{"formula": "Ta2MoCo9", "sg": "R3m", "xc": "DFT (LDA)", "enthalpy of formation [eV atom⁻¹]": -0.28}
{"formula": "MoSeTe", "sg": "P-6m2", "case": "-1.5% biaxial strain in the (0001) plane", "xc": "rVV10", "lowest Γ-point phonon frequency excluding acoustic modes (imaginary reported as negative) [cm⁻¹]": 23.78}
{"formula": "CsRbSnF6", "sg": "P-3m1", "case": "P-3m1 order with 100% unlike pairs", "xc": "DFT (LDA)", "remark": "doubtful", "frequency of the highest optical mode at Γ in the computed cell [cm⁻¹]": 542.0}
{"formula": "ScNbO4", "sg": "Cmmm", "xc": "DFT-PBEsol", "enthalpy of formation [eV atom⁻¹]": -3.14}
{"formula": "Pt3CuAl4", "sg": "R3", "xc": "MACE-MPA-0 (machine-learned potential)", "bulk elastic modulus [GPa]": 173}
{"formula": "AsTe", "sg": "Fm-3m", "case": "-0.5% biaxial strain in the (111) plane", "xc": "DFT (r2SCAN)", "remark": "doubtful", "density of electronic states g(E) within roughly 0.2 eV on either side of the Fermi level [states/eV per atom]": 0.493, "average electron speed at the Fermi level [10⁵ m/s]": 15.35}
{"formula": "K2AuF4", "sg": "C2/m", "case": "started as C2/m", "xc": "DFT-PBE", "enthalpy of formation [eV atom⁻¹]": -1.89}
{"formula": "elemental silicon", "sg": "Pm-3m", "case": "at 5 GPa", "xc": "DFT-PBE", "a [Å]": 2.493, "mass density [g/cc]": 3.011, "mean NN distance [Å]": 2.493, "minimum first-shell coordination distance d_min of Si [Å]": 2.493, "distance from silicon to the furthest atom in its first coordination sphere [Å]": 2.493, "relative change in volume ΔV/V_0 [%]": -4.299, "measured": "Si (phase not stated) at ambient pressure: density 2.33 g/cm³ (77 K)"}
{"formula": "eta-AuSn4", "sg": "Ccce", "case": "-3.6% biaxial strain in the (100) plane", "xc": "PET-MAD-S 1.6 (machine-learned potential)", "cell volume per atom [Å3/atom]": 24.7, "measured": "unstrained AuSn4 (Aea2): volume 24.84 Å³/atom (diffraction)"}
{"formula": "CoAgNi", "sg": "P3m1", "case": "-2.25% uniaxial strain along [0001]", "xc": "rev-vdW-DF2", "remark": "doubtful", "density of electronic states g(E) within roughly 0.4 eV on either side of the Fermi level [states/eV per atom]": 1.145, "maximum local spin moment [Bohr magnetons]": 1.706, "E_strained − E_unstrained [meV atom⁻¹]": 4.482, "stress along the uniaxial loading direction (positive for tension) [GPa]": -4.999}
{"formula": "Nb4WSi5", "sg": "R-3m", "xc": "PET-MAD-S 1.6 (machine-learned potential)", "enthalpy of formation [eV atom⁻¹]": -0.10}
{"formula": "L12 PdCu3", "sg": "Pm-3m", "xc": "PBE+D2", "computed energy band gap [eV]": 0.00, "measured": "PdCu3 (Fm-3m): band gap 0 eV (a metal, no gap)"}